HSE06@PBE predicts that a 2D form of MoSSe has an ionisation energy of 5.69 eV.
DFT (PBEsol) gives the (100) surface plane of ordered Si0.5Sn0.5 (Pmm2, orthorhombic) (H-passivated thin film, t = 10.5 Å) an ionisation energy of 4.47 eV.
DFT (PBE) gives the (010) surface plane of indium gallium aluminum phosphide InGaAlP3 (Imm2, orthorhombic) (8.0-Å-thick slab) an ionisation energy of 5.37 eV.
PBEsol+D3(BJ) gives a neutral Sn-on-Mg antisite in a sheet of Mg2SnBr6 (27-atom cell) an ionisation energy of 6.32 eV.
DFT (PBEsol) predicts that the (10-10) surface plane of wurtzite AlP (13.4-Å-thick slab) has an ionisation energy of 5.70 eV.
r²SCAN+rVV10 predicts that a sheet of rucklidgeite (PbBi2Te4) (R-3m) (1 layer) has an ionisation energy of 5.61 eV.
DFT (PBEsol) gives the (001) surface of rock-salt RbBr (Fm-3m) (17.0 Å film) an ionisation energy of 5.87 eV.
DFT (r2SCAN) predicts that neutral antisite Ge on the S sublattice in a sheet of GeS (periodic cell with 32 atoms) has an ionisation energy of 5.24 eV.
DFT (PBE) gives the (11-20) surface plane of CuPt-ordered In0.5Ga0.5Sb (4.5-Å-thick slab) an ionisation energy of 4.83 eV.
DFT (r2SCAN) predicts that a 2D form of gamma-GaSe (R3m, rhombohedral) (1L nanosheet) has an ionisation energy of 6.11 eV. When GaSe (phase not stated) is measured, the ionisation energy is 5.4 eV.
PBE+D3 gives the (110) surface plane of 3C-SiC (H-passivated thin film, t = 13.9 Å) an ionisation energy of 5.06 eV.
DFT (PBE) predicts that the (11-20) surface plane of CuPt-ordered Ga0.5Al0.5As (6.1-Å-thick slab) has an ionisation energy of 5.20 eV.
PBE+D3(BJ) predicts that the (100) surface plane of ordered InAs0.5Sb0.5 (Pmn21, orthorhombic) (9.1-Å-thick slab) has an ionisation energy of 4.66 eV.
DFT (PBEsol) predicts that a sheet of CdTeMoO6 (P-421m) (2 layers) has an ionisation energy of 7.88 eV.
RPBE gives a 2D form of yttrium lutetium chloride YLuCl6 an ionisation energy of 8.04 eV.
DFT-LDA predicts that the (11-20) surface of MgCdS2 (P3m1) (8.2 Å film) has an ionisation energy of 6.45 eV.
DFT (r2SCAN) gives the (111) surface plane of cubic BaCl2 (Fm-3m, cubic) (16.7-Å-thick slab) an ionisation energy of 7.44 eV.
r²SCAN+rVV10 predicts that the (10-11) surface plane of hexagonal La2O3 (P-3m1, trigonal) (8.9-Å-thick slab) has an ionisation energy of 2.36 eV.
r²SCAN+rVV10 gives a sheet of BiSbTe3 (R3m) (2 layers) (remark: doubtful) an ionisation energy of 5.14 eV.
HSE06@PBE predicts that the (110) surface of zinc-blende GaP (F-43m) (21.1 Å film) has an ionisation energy of 5.73 eV. In the lab, it shows an ionisation energy of 6.01 eV ((110) face).
rVV10 gives the (10-10) surface plane of hexagonal CdSe (3.7-Å-thick slab) an ionisation energy of 5.51 eV. Experimentally, CdSe (wurtzite, P63mc) has an ionisation energy of 6.62 eV (photothreshold).
PBE+D3 gives the (110) surface plane of chalcopyrite CuInSe2 (I-42d, tetragonal) (8.3-Å-thick slab) an ionisation energy of 4.80 eV. Measurements on CuInSe2 (I-42d) find an ionisation energy of 5.65 eV (single crystal, (011) face, photoelectron spectroscopy).
vdW-DF-cx predicts that the (100) surface of AuPS4 (I-4) (13.1 Å film) has an ionisation energy of 5.86 eV.
revTPSS gives the (110) surface plane of indium nitride InN (F-43m, cubic) (3.5-Å-thick slab) an ionisation energy of 5.38 eV.